{"formula": "α-LiAlO2", "case": "at 12 gigapascals", "xc": "PBE+D3", "volume [Å³ per atom]": 7.5, "experiment": "LiAlO2 (P41212) at ambient pressure: volume = 10.52 Å³/atom (diffraction)"}
{"formula": "HfTiO4", "sg": "#31", "case": "biaxial ε_∥ = +0.75%, (001) plane", "xc": "DFT (PBE)", "volume [Å³ per atom]": 18.9}
{"formula": "Mg2CdZnO4", "sg": "#156", "case": "ordered, space group P3m1, 20% unlike pairs", "xc": "MACE-MPA-0+D3(BJ) (machine-learned potential)", "volume [Å³ per atom]": 13.0}
{"formula": "SbTaC2", "sg": "#160", "xc": "DFT (LDA)", "volume [Å³ per atom]": 18.2}
{"formula": "Sc3Zn", "sg": "#221", "xc": "PET-OMat-S (machine-learned potential)", "volume [Å³ per atom]": 21.4}
{"formula": "CuPt-ordered InGaSb2", "sg": "R3m", "xc": "DFT (PBE)", "volume [Å³ per atom]": 33.3}
{"formula": "Li2AgCd", "sg": "#216", "xc": "PET-OMat-S (machine-learned potential)", "volume [Å³ per atom]": 17.9}
{"formula": "trigonal Te", "sg": "P3121", "case": "+1.5% biaxial strain in the (0001) plane", "xc": "PBEsol+D3", "volume [Å³ per atom]": 32.0, "experiment": "unstrained Te (P3121): volume = 33.99 Å³/atom (diffraction)"}
{"formula": "RuCo2NiSi8", "sg": "R3m", "case": "-1.5% uniaxial strain along [11-20]", "xc": "SevenNet-0 (machine-learned potential)", "volume [Å³ per atom]": 13.5}
{"formula": "Cd2SSe", "sg": "#160", "case": "ordered, space group R3m, 50% unlike pairs", "xc": "DFT (PBE)", "volume [Å³ per atom]": 27.9}
{"formula": "double perovskite Ba2ScNbO6", "sg": "#225", "xc": "DFT (PBEsol)", "volume [Å³ per atom]": 13.8}
{"formula": "ScPb2NbO6", "sg": "Amm2", "case": "-1% biaxial strain in the (001) plane", "xc": "LAK", "volume [Å³ per atom]": 14.4}
{"formula": "CSi2", "sg": "#44", "xc": "PET-MAD-S 1.6 (machine-learned potential)", "volume [Å³ per atom]": 12.8}
{"formula": "MgZnAsF", "sg": "#156", "case": "at 6 gigapascals", "xc": "CHGNet 0.3.0 (machine-learned potential)", "volume [Å³ per atom]": 18.7}
{"formula": "Pt2Cu3", "sg": "#166", "case": "biaxial ε_∥ = +1%, (11-20) plane", "xc": "MEAM (force field)", "volume [Å³ per atom]": 13.6}
{"formula": "KLaTi2O6", "sg": "#123", "case": "ordered, space group P4/mmm, 33% unlike pairs", "xc": "DFT (LDA)", "volume [Å³ per atom]": 11.5}